B1 CdO, uniaxial [001] strain of -4.5% by MACE-MPA-0 (machine-learned potential) => average volume per atom 13 A^3/atom; vs lab value: unstrained CdO (Fm-3m): volume 12.95 Å³/atom (diffraction)
Au4CuIn4 (I-42m) by MACE-MPA-0 (machine-learned potential) => enthalpy of formation -0.1 eV per atom
Mo2NbSe2Te4 (#156) by vdW-DF-cx => enthalpy of formation -0.5 eV per atom
C12H11Cl3CoN6 (P-1) by rVV10 => average volume per atom 12 A^3/atom; vs lab value: volume 11.87 Å³/atom (100 K, diffraction)
C4F6 (#166), +3% biaxial strain parallel to (0001) by rVV10 (remark: doubtful: two programs disagree under rVV10) => average volume per atom 14 A^3/atom
Ge2S3H2 (#148) by TASK => calculated minimum direct band gap 3.677 eV
SbSnPS6 (R3) by MACE-MPA-0 (machine-learned potential) => modulus of rigidity (Hill average) 17.63 GPa, E_Hill 46.28 GPa, elastic constant C11 83.08 GPa, elastic constant C12 45.60 GPa, elastic constant C13 22.89 GPa, elastic constant C33 47.74 GPa
Zr6CN4O (#5) by HSE06 => calculated bandgap energy 0.0 eV
V5S8 (#12), +0.5% biaxial strain parallel to (100) by HSE06 => net magnetization 0.7 Bohr magnetons per atom
AuCuFe2O4 (P-6m2), -2.4% biaxial strain in the (0001) plane by r2SCAN => net magnetization 1.2 Bohr magnetons per atom
vysotskite (PdS) by r²SCAN0 => calculated minimum direct band gap 1.938 eV; vs lab value: band gap 1.6 eV (approximate, n-type)
Ga3Al5PAs7 (R3m), at 3 GPa by HSE06 => calculated minimum direct band gap 2.295 eV
OsLaRa2O6 (#225) by r2SCAN => average volume per atom 16 A^3/atom
Cu2NbTi3 (#123) by BLYP => average volume per atom 16 A^3/atom
CdGa2 (I4/mmm) by r²SCAN+SOC => average volume per atom 19 A^3/atom
Cu4P3Se4 (#2) by HSE06 => calculated minimum direct band gap 1.937 eV